DFT results

When BaCu$_{2}$GeS$_{3}$Se (P1, triclinic) (+1% (100) biaxial strain) is calculated with r²SCAN+D3(BJ), the cell volume per atom is 22.7 Å3/atom.

When CsNdS2 (P63/mmc) (at 2 GPa) is calculated with GGA-PBEsol, the lattice parameter along the a axis is 4.096 Å, the cell parameter along the c axis is 15.59 Å, the density ρ is 5.006 g cm⁻³, the average nearest-neighbour interatomic distance is 2.934 Å, the min. S–1NN distance is 2.781 Å and the distance from S to its farthest first-shell neighbor is 2.781 Å. In experiments on CsNdS2 (P63/mmc) at ambient pressure, a = 4.205 Å.

We ran HSE12s on Mn$_{3}$CuN (manganese copper nitride) (P$\bar{4}$m2, tetragonal) and found that its calculated band gap is 0.00 eV.

We ran HSE06 hybrid DFT on MnBiSbO$_{6}$ (P312, trigonal) and found that its cell volume per atom is 12.8 Å3/atom.

When BaSrGe (F$\bar{4}$3m, cubic) is calculated with MS2, the E$_{form}$ is -0.49 eV atom⁻¹.

When Al3InSi2O10 (Pnn2) is calculated with HSE06+BSE, the real part of the complex refractive index at 589 nm with excitonic effects is 1.733.

When TiIrRhPt (Pmmm, orthorhombic) ([100] axis strained uniaxially by +1.5%) is calculated with GGA-PBEsol, the cell volume per atom is 14.2 Å3/atom.

We ran LAK on RbKBaSrBr$_{6}$ (R3, rhombohedral) and found that its calculated band gap is 4.99 eV.

When Ru$_{2}$Ge (P$\bar{6}$2m, hexagonal) is calculated with GGA-PBEsol (remark: without LO-TO splitting), the maximum zone-center phonon frequency (no LO-TO splitting) is 331 cm⁻¹.

When BaNiZnAl2 (I4mm) is calculated with PET-OMat-S (machine-learned potential), the lowest zone-centre optic mode frequency (negative when imaginary) is 96.71 cm⁻¹.

We ran HISS on Mg2Sc3AlO8 (R-3m) and found that its calculated band gap is 7.05 eV.

We ran HSE06 hybrid DFT on YScO4 (Cm) (at 6 GPa) and found that its lowest zone-centre optic mode frequency (negative when imaginary) is 173.6 cm⁻¹.

When Ba4BiSb3O10 (P1) is calculated with r2SCAN meta-GGA, the cell volume per atom is 18.4 Å3/atom.

When Zn2Ge2P3Bi (C2) is calculated with PET-OMAD-S (machine-learned potential), the lowest zone-centre optic mode frequency (negative when imaginary) is 60.69 cm⁻¹.

When HfSnSe$_{4}$ (C2/m, monoclinic) is calculated with rVV10, the lowest zone-centre optic mode frequency (negative when imaginary) is 29.09 cm⁻¹.

When Ga$_{5}$P$_{3}$Sb$_{2}$ (R3m, rhombohedral) is calculated with r2SCAN meta-GGA, the lowest zone-centre optic mode frequency (negative when imaginary) is 39.87 cm⁻¹.

When antifluorite lithium sulfide (Fm$\bar{3}$m, cubic) is calculated with DFT-LDA, the compression modulus is 46 GPa. Experiment gives it a bulk modulus of 52 GPa.

When In2Ga3P2As3 (Imm2) is calculated with GGA-PBEsol, the E$_{form}$ is -0.26 eV atom⁻¹.

When Cd$_{2}$Pb$_{2}$S$_{3}$Te (R3m, rhombohedral) is calculated with optB88-vdW, the calculated smallest valence-to-conduction band gap at the same k-point is 0.640 eV.

When CsTlGeCl5Br (Imm2) is calculated with HSE06 hybrid DFT, the calculated smallest valence-to-conduction band gap at the same k-point is 3.142 eV.

When MgLa2TlN (P4/mmm) is calculated with SevenNet-l3i5 (machine-learned potential), the cell volume per atom is 23.9 Å3/atom.

We ran PET-OMAD-S (machine-learned potential) on V$_{5}$Mo (P$\bar{3}$m1, trigonal) (+1.2% (0001) biaxial strain) and found that its cell volume per atom is 13.4 Å3/atom.

When Ti$_{2}$N$_{2}$O (Cmc2$_{1}$, orthorhombic) is calculated with GGA-PBEsol, the Hill-averaged shear modulus G$_{H}$ is 28.02 GPa, the E$_{Hill}$ is 77.10 GPa, the maximum phonon frequency at Γ (simulation cell) is 869.7 cm⁻¹, the ν$_{H}$ is 0.376, the polycrystalline longitudinal sound velocity is 7.015 km/s and the shear sound speed (polycrystalline) is 3.131 km/s.

We ran r2SCAN meta-GGA on Ni$_{4}$AgSb (C2/m, monoclinic) and found that its lattice parameter along the a axis is 4.461 Å, its unit-cell parameter b is 8.060 Å, its cell parameter along the c axis is 4.437 Å, its density ρ is 9.880 g cm⁻³, its average nearest-neighbour interatomic distance is 2.570 Å and its lattice angle β of the conventional cell is 101.9 degrees.